First-principles data

Calculations on KLuZr₂O₆ in Pmm2 with MACE-MPA-0 (machine-learned potential) yield a lowest optical phonon at the zone centre (negative if imaginary) of -83.64 cm⁻¹.
With DFT-PBE, we obtain for BeCd₂HgTe₄ in Pm a lowest optical phonon at the zone centre (negative if imaginary) of 25.90 cm⁻¹.
With GFN1-xTB (tight binding), we obtain for SiGe7 in Pmm2 (+2.25% shear strain between [100] and [010]) a lowest optical phonon at the zone centre (negative if imaginary) of 60.47 cm⁻¹.
With DFT (r2SCAN), we obtain for InGa₂P₃ in I4̄m2 (uniaxial strain ε = -2.4% along [100]) a lowest optical phonon at the zone centre (negative if imaginary) of 75.87 cm⁻¹, a mean electronic relative permittivity of 9.479 and a long-wavelength refractive index (mean over directions) of 3.079.
With GFN1-xTB (tight binding), we obtain for GeSi₁₁ in Cm a lowest optical phonon at the zone centre (negative if imaginary) of 81.62 cm⁻¹.
With PET-OMat-S (machine-learned potential), we obtain for AgLiClBr in P3m1 a lowest optical phonon at the zone centre (negative if imaginary) of 32.36 cm⁻¹.
With PET-OMAD-S (machine-learned potential), we obtain for TiSiO₄ (titanium orthosilicate) in P6̄m2 (+3% [11̄00] uniaxial strain, lateral dimensions fixed) a lowest optical phonon at the zone centre (negative if imaginary) of 44.89 cm⁻¹.
With MS2, we obtain for TlPbI3 in Pm-3m (at 6 GPa) a lowest optical phonon at the zone centre (negative if imaginary) of -65.08 cm⁻¹.
Calculations on ScAlAs₂ in P3m1 with DFT-PBE yield a lowest optical phonon at the zone centre (negative if imaginary) of 51.28 cm⁻¹, a mean electronic relative permittivity of 9.733 and a long-wavelength refractive index (mean over directions) of 3.120.
Calculations on HfTa₃Si₄ in Pm with PET-OMAD-S (machine-learned potential) yield a lowest optical phonon at the zone centre (negative if imaginary) of 112.4 cm⁻¹.
With SevenNet-l3i5 (machine-learned potential), we obtain for NaScZr2O6 in Pmm2 a lowest optical phonon at the zone centre (negative if imaginary) of -84.75 cm⁻¹.
With DFT-PBE, we obtain for MgCdZn₂O₄ in P3m1 a lowest optical phonon at the zone centre (negative if imaginary) of 47.48 cm⁻¹.
Calculations on Cd₄ZnSe₄Te in R3m with Stillinger-Weber (force field) yield a lowest optical phonon at the zone centre (negative if imaginary) of 33.99 cm⁻¹.
Calculations on cubic strontium titanate in Pm3̄m (uniaxial strain ε = +2% along [001]) with DFT (r2SCAN) yield a lowest optical phonon at the zone centre (negative if imaginary) of -173.1 cm⁻¹.
Calculations on Zn₂STe in P3m1 (biaxially strained by -1.5% in the (112̄0) plane) with Stillinger-Weber (force field) yield a lowest optical phonon at the zone centre (negative if imaginary) of 84.10 cm⁻¹.
With SCC-DFTB (tight binding), we obtain for hcp silver (biaxially strained by -1.5% in the (0001) plane) a lowest optical phonon at the zone centre (negative if imaginary) of 38.99 cm⁻¹.
With DFT (r2SCAN), we obtain for AlGaN₂ in P4/mmm (uniaxial strain ε = +0.5% along [110]) a lowest optical phonon at the zone centre (negative if imaginary) of 227.3 cm⁻¹ and a mean electronic relative permittivity of 5.915. In experiments on Al0.5Ga0.5N (alloy, P63mc), the electronic permittivity is 4.4 (film, in the basal plane, infrared ellipsometry).
Calculations on rutile germanium dioxide in P4₂/mnm (+1.5% [110] uniaxial strain, lateral dimensions fixed) with DFT-PBE yield a lowest optical phonon at the zone centre (negative if imaginary) of 155.7 cm⁻¹.
With PBE+D3(BJ), we obtain for Sn₂GeSe₆ in P3̄1m (external pressure of 4.5 GPa) a lowest optical phonon at the zone centre (negative if imaginary) of 42.63 cm⁻¹.
Calculations on SnPbO2 in P4mm (-3% biaxial strain in the (001) plane) with r²SCAN+rVV10 yield a lowest optical phonon at the zone centre (negative if imaginary) of 105.4 cm⁻¹.
With PBE+D3(BJ), we obtain for In₂SeS in P6̄m2 (biaxially strained by +1% in the (0001) plane) a lowest optical phonon at the zone centre (negative if imaginary) of 19.98 cm⁻¹.
With DFT-PBE, we obtain for C15 HfMo₂ a lowest optical phonon at the zone centre (negative if imaginary) of 138.1 cm⁻¹.
With DFT-PBEsol, we obtain for Al₂TaVO₈ in Cm a lowest optical phonon at the zone centre (negative if imaginary) of -111.0 cm⁻¹.
Calculations on Ca3PbSe4 in Pmmm with DFT-PBEsol yield a lowest optical phonon at the zone centre (negative if imaginary) of 55.28 cm⁻¹.
With DFT-PBEsol, we obtain for wurtzite SiGe (uniaxial strain ε = +2.4% along [112̄0]) a lowest optical phonon at the zone centre (negative if imaginary) of 65.32 cm⁻¹.
With WC, we obtain for a sheet of B₂PN (-3% in-plane biaxial strain) a lowest optical phonon at the zone centre (negative if imaginary) of -106.0 cm⁻¹.
Calculations on tetragonal silicon disulfide in I4̄2d with DFT (LDA) yield a lowest optical phonon at the zone centre (negative if imaginary) of 119.4 cm⁻¹, a mean electronic relative permittivity of 5.766, a long-wavelength refractive index (mean over directions) of 2.401 and a birefringence (extraordinary less ordinary index) of 0.031.
Calculations on K2NaAlF6 in Fm-3m (-0.75% biaxial strain in the (111) plane) with DFT-PBE yield a lowest optical phonon at the zone centre (negative if imaginary) of 43.14 cm⁻¹, a mean electronic relative permittivity of 1.972, a long-wavelength refractive index (mean over directions) of 1.404 and a birefringence (extraordinary less ordinary index) of 0.000. Experimentally, unstrained K2NaAlF6 (Fm-3m) has a refractive index of 1.376 (at 589 nm).
Calculations on Zn2NCl in P3m1 (-1% biaxial strain in the (0001) plane) with PBE+D3(BJ) yield a lowest optical phonon at the zone centre (negative if imaginary) of 69.50 cm⁻¹.
With MACE-MPA-0 (machine-learned potential), we obtain for CdBa2Ca2Pd3O8 in P4/mmm a lowest optical phonon at the zone centre (negative if imaginary) of -82.23 cm⁻¹.
With DFT (LDA), we obtain for zinc-blende AlP in F-43m (+1.12% shear strain between [110] and [001]) a lowest optical phonon at the zone centre (negative if imaginary) of 439.0 cm⁻¹.
Calculations on Sb2AlP2As in P3m1 with MACE-MPA-0+D3(BJ) (machine-learned potential) (remark: doubtful: it relaxed to a cell whose proportions differ from the given one's by over 8%) yield a lowest optical phonon at the zone centre (negative if imaginary) of -26.96 cm⁻¹.